Calculated properties

1. Hf5Ge3 [P63/mcm]: PBE lattice constant a 8.000 Å, lattice constant c 5.569 Å; vs observed: a = 7.865 Å (polycrystal, powder X-ray diffraction)
2. SnCd2Mg2SiO8 [Imm2, orthorhombic]: PBEsol volume 11.7 Å³ per atom
3. YB2C2 [P4/mbm, tetragonal], Ta_Y, 1 in 8: r²SCAN lattice constant a 5.326 Å, lattice constant c 3.500 Å, mean distance from the doped site to its 16 nearest neighbours 2.640 Å, change in volume per atom -2.612 %
4. BiYNa [I4/mmm, tetragonal]: PBE formation energy -0.58 eV per atom
5. InKS2(110) surface [I-42d, tetragonal], 7.6 Å film: HSE06@PBE electron affinity 2.61 eV
6. Cd2MgSe3(10-10) surface [P63mc, hexagonal], 11.3 Å film: PBE calculated band gap 1.44 eV
7. Zn2Al2InScO8 [Pm, monoclinic]: WC (remark: doubtful) hole mass (harmonic mean over directions) 1.790 m_e
8. TaN [P-62m], (10-10) surface, 16.6 Å film: revPBE (remark: doubtful: it includes the strain energy of another functional's geometry) surface energy 2.51 J/m²
9. Na2CrO4 [Cmcm], Cd substituting for Na (4-fold site), 1 in 12: r²SCAN (remark: doubtful) change in volume per atom -0.115 %
10. L11 CuNi(11-20) surface [R-3m, rhombohedral], 6.2 Å film: PBEsol (remark: doubtful) magnetic moment 0.00 μB per atom
11. zirconium(III) nitride (ZrN) [P63/mmc, hexagonal]: r²SCAN (remark: doubtful: it includes the strain energy of another functional's geometry) formation energy -1.64 eV per atom; vs observed: ZrN (fcc metal lattice, Fm-3m): formation enthalpy = -365.3 kJ/mol (298 K)
12. SnPb5Se6 [C2/m, monoclinic]: PBEsol shortest distance between two atoms 2.982 Å